[WC] AlFeMn2 (P4/mmm, tetragonal): density of states within about 0.4 eV of the Fermi level = 0.914 states/eV per atom, spin polarisation near the Fermi level = 8.78 %, largest spin moment on one atom = 1.775 μB
[PET-OMAD-S (machine-learned potential)] Ti3CN2 (Cm, monoclinic): shear modulus (Hill average) = 105.7 GPa, Young's modulus (Hill average) = 276.8 GPa, Poisson's ratio (Hill average) = 0.309, longitudinal speed of sound in a polycrystal = 8.571 km/s, transverse speed of sound in a polycrystal = 4.507 km/s, elastic Debye temperature = 702.1 K
[DFT (r2SCAN)] ZnMg5S3Se3 (R3, rhombohedral): energy of formation = -1.44 eV per atom
[optB88-vdW] ordered Al0.5In0.5S (R-3m, rhombohedral): density of states within about 0.2 eV of the Fermi level = 0.078 states/eV per atom, shear modulus (Hill average) = 25.72 GPa, Young's modulus (Hill average) = 67.34 GPa, elastic constant C11 = 111.3 GPa, elastic constant C12 = 36.27 GPa, elastic constant C13 = 30.31 GPa
[HSE12s] MoNbSi4C6 (Pmm2, orthorhombic): volume = 11.2 Å³ per atom
[hybrid DFT (HSE06)] InPS2Se2 (P1, triclinic): calculated smallest direct gap = 3.151 eV
[DFT (PBEsol)] Co2NiGe2 (R3m), at 4 GPa (remark: without LO-TO splitting): top optical phonon = 287 cm⁻¹
[hybrid DFT (HSE06)] HgZr5 (P4/mmm, tetragonal), on the lattice of Zr5Zn: calculated band gap = 0.00 eV
[MACE-MPA-0 (machine-learned potential)] BaAuNaSe2 (P2/c, monoclinic): energy of formation = -1.21 eV per atom
[hybrid DFT (HSE06)] ZrNbAl4 (F-43m), +1% biaxial strain in the (001) plane, other dimensions held (remark: without LO-TO splitting): top optical phonon = 501 cm⁻¹
[HSE12] YGe (P2_1/m, monoclinic): volume = 22.6 Å³ per atom
[optB86b-vdW] Ti2NbCu (Fm-3m), on the lattice of Ti2NbPd: calculated band gap = 0.00 eV
[GFN1-xTB (tight binding)] AlIn2P2As (I-4m2, tetragonal), -0.8% biaxial strain in the (001) plane: energy relative to the unstrained cell = 0.704 meV/atom, mean in-plane stress, positive in tension = -0.570 GPa
[BEEF-vdW] BaCaY4O8 (F-43m): longitudinal speed of sound in a polycrystal = 5.815 km/s, transverse speed of sound in a polycrystal = 2.897 km/s, elastic Debye temperature = 375.0 K
[AM05] zinc-blende SrO: energy relative to the rocksalt structure = 152.2 meV/atom
[DFT (PBEsol)] Cu2SiO3 (Cmc2_1, orthorhombic): mean electron mass = 1.02 electron masses
[DFT (r2SCAN)] TaTiHf4Si4 (P4/m): density = 10.24 g/cm³, mean distance to the nearest neighbour = 2.571 Å, lattice constant a = 6.796 Å, lattice constant c = 3.702 Å, mean distance from Hf to its 6 nearest neighbours = 2.739 Å
[PET-OMat-S (machine-learned potential)] AlCoVLi (F-43m, cubic), -1.2% biaxial strain in the (001) plane: volume = 11.8 Å³ per atom
[DFT (r2SCAN)] CuRhTi4 (P4/mmm, tetragonal): density = 6.480 g/cm³, mean distance to the nearest neighbour = 2.680 Å, lattice constant a = 3.012 Å, lattice constant c = 10.11 Å, mean distance from the Rh site to its 8 nearest neighbours = 2.667 Å
[hybrid DFT (HSE06)] cubic Al3Zr: energy of formation = -0.52 eV per atom [expt.: Al3Zr (D023 tetragonal (tI16), I4/mmm): formation enthalpy = -206.4 kJ/mol (298 K, solution calorimetry in liquid Al)]
[hybrid DFT (HSE06)] Y2AsTe (R3m, rhombohedral), on the lattice of Sc2AsTe: density of states within about 0.2 eV of the Fermi level = 0.396 states/eV per atom, mean Fermi velocity = 4.915 10⁵ m/s
[hybrid DFT (HSE06)] Pt6MgAl (Fm-3m): volume = 14.8 Å³ per atom
[HISS] Th3Te3H3IBr2 (Cm, monoclinic), on the lattice of Th3Se3H3IBr2: calculated band gap = 2.71 eV
[DFT (LDA)] ordered Cd0.4Mg0.6S0.6Se0.4 (R3m, rhombohedral): lowest optical phonon at the zone centre (negative if imaginary) = 23.86 cm⁻¹
[rev-vdW-DF2] WIr3 (Pm-3m): volume = 14.6 Å³ per atom [expt.: WIr3 (P63/mmc): volume = 14.35 Å³/atom (diffraction)]
[DFT (PBEsol)] PbSr2Ge3Sb3As (Cm, monoclinic): volume = 28.1 Å³ per atom
[N12] chalcopyrite AgGaS2 (I-42d), -0.75% uniaxial strain along [001]: static permittivity = 9.3 [expt.: unstrained AgGaS2 (chalcopyrite, I-42d): static permittivity = 8.37]
[r2SCAN+D4+SOC] Ag2O3 (Fdd2), -1.5% uniaxial strain along [001]: energy relative to the unstrained cell = 0.388 meV/atom, uniaxial stress, positive in tension = -0.654 GPa
[DFT (PBEsol)] Al2Fe7 (P-3m1, trigonal), at 6 GPa: calculated band gap = 0.00 eV
[DFT (PBEsol)] WTi5C4Si2 (P3m1): lowest optical phonon at the zone centre (negative if imaginary) = 84.50 cm⁻¹, resistivity from phonons at 300 K (in the basal plane) = 18.90 μΩ cm, resistivity from phonons at 300 K (along c) = 34.03 μΩ cm, electron-phonon coupling constant λ = 0.300, electrons' mean free path at 300 K = 9.272 nm
[M06-2X] 2H-ZnS, +1% biaxial strain in the (10-10) plane: calculated band gap = 6.02 eV [expt.: unstrained ZnS (2H, P63mc): band gap = 3.91 eV (2 K, gap at Gamma)]
[DFT (PBEsol)] VFeF6 (R-3), -1% biaxial strain in the (0001) plane: volume = 13.5 Å³ per atom